Benchmark for brucite Mg(OH)2

Cohesive energy. Calculations give 4.35 eV/atom with r2SCAN+rVV10, 4.28 eV/atom with DFT (r2SCAN), 4.28 eV/atom with AFQMC, on the r2SCAN+rVV10 structure, 4.27 eV/atom with diffusion Monte Carlo, on the r2SCAN+rVV10 structure and 4.08 eV/atom with RPA, on the r2SCAN+rVV10 structure. In the lab it is 2005.9 kJ/mol, or 4.1579 eV per atom (298 K) and 2007 kJ/mol, or 4.16 eV per atom (standard enthalpy of atomisation).

Electronic dielectric constant. Calculations give 2.52 with r2SCAN, on the r2SCAN+D4 structure, 2.641 with PBE+D3(BJ), 2.53 with r2SCAN+D3, 2.66 with PBE+D3, 2.53 with r2SCAN, on the r2SCAN+rVV10 structure, 2.41 with PBE0, 2.51 with DFT (r2SCAN), 2.6 with DFT-PBE, 2.64 with revPBE+D3, 2.41 with hybrid DFT (HSE06), 2.5 with HSEsol, 2.73 with DFT-PBEsol, 2.78 with DFT (LDA) and 2.47 with BLYP. In the lab it is 2.5 (brucite, single crystal, along c, square of measured refractive index).

C44. Calculations give 22 GPa with PBE0, 27.6 GPa with DFT (r2SCAN), 27.8 GPa with vdW-DF-cx, 18.4 GPa with DFT-PBE, 37 GPa with DFT (LDA), 33.5 GPa with revPBE+D3, 29.17 GPa with PBE+D3(BJ), 32.1 GPa with HSE06+D3, 19.4 GPa with vdW-DF2, 22 GPa with AM05, 27.7 GPa with DFT-PBEsol, 27.3 GPa with optB86b-vdW, 26.7 GPa with MS2 and 32.1 GPa with r2SCAN+D3. In the lab it is 21.7 GPa (brucite, trigonal, single crystal, 300 K, Brillouin scattering).